Simulation summary

Within PET-OMat-S (machine-learned potential), L12 Pt₃Pb (remark: without LO-TO splitting) is found to have a maximum zone-center phonon frequency (no LO-TO splitting) of 145 cm^-1.
Hf₃TaIn₈ (No. 139) was studied in rev-vdW-DF2 (remark: doubtful: it includes the strain energy of another functional's geometry), where its heat of formation equals -0.04 eV atom⁻¹.
Within WC, Zn2LaCu (F-43m) is found to have a calculated bandgap of 0.00 eV.
Within HSE, ordered GaAs₀.₅P₀.₅ (No. 8) is found to have a calculated bandgap of 1.78 eV. As measured, GaAs0.5P0.5 (alloy, F-43m) has a band gap of 2.0 eV (300 K).
Within MS2, AlB2-type MnB₂ (No. 191) (uniaxially strained by +0.75% along [11̄00]) is found to have a calculated bandgap of 0.00 eV. In experiments on unstrained MnB2 (P6/mmm), the band gap is 0 eV (a metal, no gap).
Within GGA-PBEsol, ScHfN (No. 187) is found to have a volume of 15.1 Å³ per atom.
Within PET-OMat-S (machine-learned potential), YScZnAg (No. 216) is found to have a min. optical phonon freq. at Γ (imag. as negative) of 83.67 cm^-1.
Within GGA-PBEsol, V5RuSi2 (P-4m2) (on the lattice of V5RuGe2) is found to have a bulk resistivity at room temperature of 52.4 uOhm cm.
Within LDA, AgYSn₂ (No. 123) (in the MgYSn₂ lattice) is found to have an average DOS within approximately ±0.2 eV of the Fermi level of 0.451 states/eV per atom.
Within HSE, Tl₆WO₁₂ (No. 148) is found to have a calculated bandgap of 1.45 eV.
Nb₂Ta (No. 12) was studied in GGA-PBEsol, where its length of lattice vector a equals 4.632 Å, its b-axis lattice constant equals 4.623 Å, its c-axis lattice parameter equals 5.446 Å, its density equals 11.56 g cm⁻³, its average nearest-neighbor distance ⟨d_NN⟩ equals 2.823 Å and its Ta–neighbour distance averaged over the 8 closest atoms equals 2.844 Å.
Within GGA-PBEsol, Ti4InSnC2 (P-6m2) (on the lattice of Ti4InAlC2) is found to have an average DOS within approximately ±0.2 eV of the Fermi level of 0.376 states/eV per atom.
TaAg2In (P2/m) was studied in BEEF-vdW, where its heat of formation equals 0.32 eV atom⁻¹.
Ca₂VO₄ (No. 139) was studied in PBEsol+DMFT, where its largest long-lived d-shell local moment in the paramagnetic state equals 0.624 μB, its maximum equal-time d-shell moment equals 1.571 μB and its effective mass enhancement equals 1.999.
Within GGA-PBEsol, BaAgZnAs2 (I-4m2) (on the lattice of BaCuZnAs2) is found to have a ρ × λ parallel to the c axis of 15.46 10⁻¹⁶ Ω m².
Ta₃MoW₂B₆ (No. 5) was studied in r²SCAN, where its average DOS within approximately ±0.4 eV of the Fermi level equals 0.321 states/eV per atom, its maximum zone-centre phonon frequency ω_max of the modelled cell equals 686.8 cm^-1 and its mixing enthalpy with respect to Amm2 TaMoB₂ and Amm2 TaWB₂ equals -1.580 meV per atom.
Within HSE, SrAu2InSn (Imm2) is found to have a calculated bandgap of 0.00 eV.
Within MS2, TiSi (No. 123) is found to have an average DOS within approximately ±0.2 eV of the Fermi level of 0.489 states/eV per atom and an average band velocity magnitude at E_F of 4.958 10⁵ m/s.
Within SevenNet-0 (machine-learned potential), Mg₂Co₃As (No. 166) (remark: without LO-TO splitting) is found to have a maximum zone-center phonon frequency (no LO-TO splitting) of 377 cm^-1.
TaSi₂C₃ (No. 44) was studied in RPA@r²SCAN, where its heat of formation equals 0.07 eV atom⁻¹.
KMg₂Cd₂As₃ (No. 166) was studied in r²SCAN+D4+SOC, where its volume equals 25.3 Å³ per atom.
Mg3Zn3S2Te3Se (Cm) was studied in PET-OMat-S (machine-learned potential), where its volume equals 27.1 Å³ per atom.
VPdGe (P-62m) was studied in LDA (remark: not the ground state), where its average DOS within approximately ±0.2 eV of the Fermi level equals 1.046 states/eV per atom, its spin polarization near the Fermi level equals 28.99 % and its largest local spin magnetic moment μ_spin equals 0.957 μB.
B₃N₂As (No. 156) (8 GPa) was studied in GGA-PBEsol, where its average DOS within approximately ±0.2 eV of the Fermi level equals 0.107 states/eV per atom, its free-carrier plasma energy averaged over all directions equals 4.901 eV, its bare in-plane plasma frequency ω_p,ab equals 5.288 eV, its intraband plasma energy for polarisation parallel to the c axis equals 4.015 eV, its mean ρ_0 × λ over crystal directions equals 17.34 10⁻¹⁶ Ω m² and its basal-plane resistivity scaling figure of merit (ρ_0λ) equals 15.47 10⁻¹⁶ Ω m².
Within Buckingham (force field), TiO2(B) (C2/m) is found to have a volume of 11.9 Å³ per atom. Experimentally, TiO2 (P42/mnm) has a volume of 10.40 Å³/atom (diffraction).
Within HSE, Fe₃N₂ (No. 139) (uniaxially strained by -0.75% along [100]) (remark: not the ground state) is found to have a net magnetic moment μ of 0.00 μB/atom.
Sn₂CuO₂Cl₂ (No. 12) was studied in HSE, where its largest local spin magnetic moment μ_spin equals 0.731 μB.
Within r²SCAN, CdSnSe₂ (No. 12) is found to have a length of lattice vector a of 5.849 Å, a b-axis lattice constant of 5.849 Å, a c-axis lattice parameter of 5.844 Å, a density of 6.464 g cm⁻³, an average nearest-neighbor distance ⟨d_NN⟩ of 2.922 Å and a Cd–neighbour distance averaged over the 6 closest atoms of 2.923 Å.
Within GGA-PBEsol, BaSrGe (F-43m) (on the lattice of BaSrSi) is found to have a min. optical phonon freq. at Γ (imag. as negative) of 97.57 cm^-1.
Mg₃Zn₅S₇Se (No. 156) was studied in PET-MAD-S 1.6 (machine-learned potential), where its bulk modulus equals 66 GPa.
CsRbK₄Te₂H₂ (No. 139) was studied in LDA, where its bulk modulus equals 19 GPa.
Within DD-RSH-CAM, TlIO₃ (No. 160) is found to have a calculated bandgap of 5.07 eV.